| formula | symmetry | case | measured | theory | remark | result |
|---|---|---|---|---|---|---|
| CdSnZn | P63mc | - | - | PBEsol | - | enthalpy of formation 0.09 eV per atom |
| Br2Cl4Cs2Te | I4/mmm | - | - | mBEEF | - | effective mass of electrons 0.69 m_0 |
| Ag2CuMg | I4/mmm | ε_biax = +1.2% in the (110) plane | - | HSE06 | - | mean density of states in a window of roughly ±0.2 eV centred on EF 0.250 states/eV per atom; avg. Fermi velocity vF 14.58 10⁵ m/s; total energy per atom referenced to zero strain 2.319 meV atom⁻¹; average in-plane stress (tensile positive) 1.762 GPa |
| Mo2P3 | P-6m2 | - | - | PBEsol | - | volume per atom 15.2 Å^3/atom |
| Cd2SSe3Sn2 | R3m | - | - | TASK | - | hole effective mass mh* harmonically averaged over directions 0.449 m_0 |
| β-MgAgSb | P4/nmm | +1.5% biaxial strain in the (100) plane | - | CHGNet 0.3.0 (machine-learned potential) | - | total energy per atom referenced to zero strain 1.310 meV atom⁻¹; average in-plane stress (tensile positive) 0.600 GPa |
| CdF6Pb | R-3 | ε_biax = -1.5% in the (0001) plane | - | PBEsol | - | lowest ω_opt(Γ) (< 0 if imaginary) 91.41 cm^-1 |
| ordered TiSi0.5Ge0.5 | Cmmm | - | - | PBEsol | without LO-TO splitting | top zone-centre optical mode 364 cm^-1 |
| V3W2 | I4/mmm | - | - | PET-OMat-S (machine-learned potential) | - | C44 32.80 GPa; Hill-averaged Poisson ratio 0.400; speed of sound (longitudinal, polycrystalline) 4.848 km/s; vt (polycrystal) 1.981 km/s; elastic-constant Debye temperature TD 274.1 K |
| Co2Si2TaTi | Amm2 | ε_biax = -2.4% in the (010) plane | - | r2SCAN | - | longest Co bond length in the first coordination shell 2.891 Å; out-of-plane strain normal to (010) 3.861 % |
| Cu4GaLa | Cmmm | - | - | r2SCAN | - | resistivity ρ at 300 K 19.9 uOhm cm |
| CdMgSTe3Zn2 | Pm | - | - | HSE06 | - | volume per atom 29.1 Å^3/atom |
| Ag2S3SeSiSr | P1 | fixed BaAg2SiS3Se cell | - | rev-vdW-DF2 | - | calculated lowest direct band-gap energy E_dir 1.189 eV |
| K2LiNaSSe | Pmm2 | ε_biax = +0.5% in the (100) plane | - | PBEsol | without LO-TO splitting | top zone-centre optical mode 297 cm^-1 |
| Ca2Al3InO8 | Pm | - | - | MACE-MPA-0 (machine-learned potential) | - | volume per atom 11.7 Å^3/atom |
| Zn5S3SeTe | R3m | - | - | PET-OMat-S (machine-learned potential) | - | lowest ω_opt(Γ) (< 0 if imaginary) 35.00 cm^-1; lattice thermal conductivity at 300 K, averaged over x, y and z 6.838 W/(m·K); in-plane (⊥ c) lattice thermal conductivity at 300 K 7.950 W/(m·K); lattice thermal conductivity in the c direction at 300 K 4.614 W/(m·K); isotropic average of the lattice thermal conductivity tensor at 300 K in the absence of isotopic disorder 7.032 W/(m·K) |
| Be4PbSSe4 | I-4m2 | - | - | PET-MAD-S 1.6 (machine-learned potential) | doubtful: the cell is unstable against strain in DFT | C11 118.1 GPa; C12 19.06 GPa; C13 51.18 GPa; C33 115.0 GPa; C44 -197.0 GPa |
| AlB2Sb3 | P3m1 | - | - | HSE06 | without LO-TO splitting | top zone-centre optical mode 601 cm^-1 |
| AlSb | P63/mmc | ε_biax = -1% in the (0001) plane | - | LDA | doubtful | total energy per atom referenced to zero strain 0.871 meV atom⁻¹ |
| Hf3VAl2C2 | P3m1 | - | - | MACE-MPA-0 (machine-learned potential) | - | lowest ω_opt(Γ) (< 0 if imaginary) 55.09 cm^-1 |
| GaGeMn | P4/nmm | ε_biax = -3.6% in the (100) plane | unstrained GaGeMn (P4/nmm): saturation moment per atom = 0.5533 μB (4.2 K, saturation magnetization) | MS-PBEl | - | net spin moment 0.62 μB per atom |
| CaRhZn | Imma | - | - | HSE06 | - | volume per atom 18.3 Å^3/atom |
| Al4Cu2Ni | I4/mmm | - | - | PBEsol+DMFT | - | maximum dynamically screened moment of a d shell in the paramagnetic state 0.021 μ_B; largest instantaneous d-shell moment m_inst 0.925 μ_B; quasiparticle mass enhancement 1.036 |
| PSc2 | P4/nmm | - | - | HSE06 | without LO-TO splitting | top zone-centre optical mode 327 cm^-1 |
| NaLiO | F-43m | - | - | LDA | - | calculated bandgap energy 3.32 eV |
| HfTa2W5 | Pmm2 | - | - | r2SCAN | - | enthalpy of formation 0.15 eV per atom |
| AsNi5Si | P4/mmm | under uniaxial strain of +0.5% in the [001] direction | - | HSE06 | without LO-TO splitting | top zone-centre optical mode 325 cm^-1 |
| SrTaP2O8 | C2/m | -2% biaxial strain in the (001) plane | - | PET-OMAD-S (machine-learned potential) | - | total energy per atom referenced to zero strain 3.706 meV atom⁻¹; average in-plane stress (tensile positive) -2.141 GPa |
| CaCsF4Rb | I4mm | - | - | LDA | - | enthalpy of formation -3.43 eV per atom |
| wurtzite Si0.5Ge0.5 | - | 2 GPa | - | WC | - | volume per atom 20.9 Å^3/atom |
| GeMg4O8Si | P3m1 | - | - | PBEsol+D3(BJ) | doubtful: it includes the strain energy of another functional's geometry | energy of mixing ΔE_mix (reference states: Mg2SiO4 and Mg2GeO4, both in space group P-3m1) 1.360 meV atom⁻¹ |
| AlCuGaTa | Pmmm | - | - | PBEsol | - | Hill-averaged Poisson ratio 0.263; speed of sound (longitudinal, polycrystalline) 5.319 km/s; vt (polycrystal) 3.017 km/s; elastic-constant Debye temperature TD 410.2 K |